As measured, HfN (Fm-3m) has a formation enthalpy of -373.6 kJ/mol (298 K, Kubaschewski thermochemical tables). According to GGA-PBEsol, rock-salt HfN has an energy of formation of -1.98 eV/atom.

At the GGA-PBEsol level, a 2D form of HfPtS4 in P2/m (1 layer) (remark: doubtful: it includes the strain energy of another functional's geometry) shows an energy of formation of -0.91 eV/atom.

Experimentally, Ag (Fm-3m) has a mean surface energy of 1.14 J/m². According to GGA-PBEsol, the (111) surface of Ag (21.1 Å film) has a surface energy of 1.03 J/m2.

According to GGA-PBE, the (11-20) surface of WC-type VN (5.5 Å film) has a density of states within about 0.2 eV of the Fermi level of 0.810 states/eV per atom.

In the lab, BiOBr (P4/nmm) shows an ionisation energy of 5.94 eV (as-prepared powder, UPS). At the PBEsol+D3 level, a 2D form of tetragonal BiOBr in P4/nmm (3 layers) shows an ionization energy of 6.97 eV.

At the GGA-PBEsol level, PdPtGe in P1 shows a density of states within about 0.4 eV of the Fermi level of 0.225 states/eV per atom.

Measurements on SnS2 (P-3m1) find an ionisation energy of 6.54 eV. According to r²SCAN, the (110) surface of SnS2 in I-42d (7.8 Å film) has an ionization energy of 6.78 eV.

At the DFT-LDA level, the (110) surface of MnCrGa2 in Fm-3m (8.2 Å film) shows a net moment of 1.15 μB/atom.

According to GGA-PBE, the (100) surface of VNbO4 in I-4m2 (5.8 Å film) has a net moment of 0.25 μB/atom.

According to GGA-PBEsol, ScIn2Al3N6 in P31m has a density of 4.798 g/cm³, a mean distance to the nearest neighbour of 1.948 Å, a lattice constant a of 5.685 Å, a lattice constant c of 5.435 Å, a mean distance from In to its 4 nearest neighbours of 2.120 Å and a mean distance from Sc to its 4 nearest neighbours of 2.056 Å.

At the PET-OMat-S (machine-learned potential) level, Pt3IrSi4 in Cm shows an energy of formation of -0.70 eV/atom.

At the GGA-PBE level, the (010) surface of In2GaAlN4 in Cm (8.4 Å film) shows a surface energy of 1.41 J/m2.

At the RPBE level, the (111) surface of Si (15.7 Å film, hydrogen-capped) (remark: doubtful: it includes the strain energy of another functional's geometry) shows a surface energy relative to the bulk and H2 molecules of 0.096 J/m².

According to r²SCAN, MnPdSi in P-62m has a density of states within about 0.4 eV of the Fermi level of 0.380 states/eV per atom, a spin polarisation near the Fermi level of -29.73 % and a largest spin moment on one atom of 3.680 μB.

At the WC level, a neutral Si vacancy (4-fold site) in SiC in C2/m (48-atom cell, Si-rich) (remark: doubtful: it includes the strain energy of another functional's geometry) shows a defect formation energy of 2.40 eV.

At the MEAM (force field) level, the (100) surface of CoPd in Pmmn (6.6 Å film) shows a surface energy of 2.03 J/m2.

At the Stillinger-Weber (force field) level, Hg8SeS3Te4 in P3m1 shows a volume of 29.5 Å³/atom.

At the GGA-PBE level, ZrSnN2Cl2 in C2/m shows a mean electron mass of 0.67 m_e.

At the GGA-PBEsol level, ZnCd3Ge2Si2O12 in P1 shows a mean electron mass of 0.24 m_e.

According to PBE+D3(BJ), As substituting for S (site 1 of 7) in Ta2Mo2S7Te in Cm (7.14% As) has a lattice constant a of 25.20 Å, a lattice constant b of 3.229 Å, a lattice constant c of 5.671 Å, a mean distance from the doped site to its 3 nearest neighbours of 2.558 Å and a change in volume per atom of 0.112 %.

At the GGA-PBEsol level, a Zn_{In} center in InGaO3 in R32 (1 in 8) shows a substitution energy of 2.15 eV.

According to GGA-PBE, an Al_{Si} center (site 2 of 3) in SnSi2Ge3 in Cm (1 in 12) has a theoretical gap between filled and empty levels of 0.000 eV.

According to HSE06@PBE, a 2D form of CdGeBr6 in R3 (2 layers) has a theoretical smallest direct gap of 2.541 eV.

At the GGA-PBEsol level, a V_{Sn}× center (site 4 of 4) in SnC in R3m (32-atom cell, C-rich) shows a defect formation energy of 5.94 eV.

According to GGA-PBE, the (010) surface of CuGaSeTe in Cc (4.2 Å film) has an electron affinity of 3.77 eV.

At the RPBE level, the (110) surface of Fe4Ni3 in C2/m (11.8 Å film) shows a theoretical band gap of 0.00 eV.

At the PET-MAD-S 1.6 (machine-learned potential) level, a 2D form of Mo2SSe3 in Cm (1 layer) (remark: doubtful: it includes the strain energy of another functional's geometry) shows an energy of formation of -0.79 eV/atom.

According to r²SCAN, the (11-20) surface of TiNiSi4 in R-3m (5.5 Å film) has a surface energy of 1.62 J/m2.

According to GGA-PBEsol, the (110) surface of Cd2SSe in P4/mmm (11.0 Å film) has a density of states within about 0.2 eV of the Fermi level of 0.084 states/eV per atom.

According to r²SCAN, a neutral Si vacancy (site 5 of 10) in TiCoPd3Si10 in Cm (45-atom cell, from the pure elements) (remark: doubtful: it includes the strain energy of another functional's geometry) has a defect formation energy of 2.22 eV.

At the DFT-LDA level, a Bi_{Se} center (site 1 of 2) in ε-InSe (6.25% Bi) (remark: doubtful) shows a net spin moment of the cell of 0.333 μB and a largest spin moment on one atom of 0.044 μB.

According to GGA-PBE, the (001) surface of monoclinic Cr3S4 (10.8 Å film) has a density of states within about 0.2 eV of the Fermi level of 0.474 states/eV per atom, a spin polarisation near the Fermi level of 26.72 % and a largest spin moment on one atom of 2.458 μB.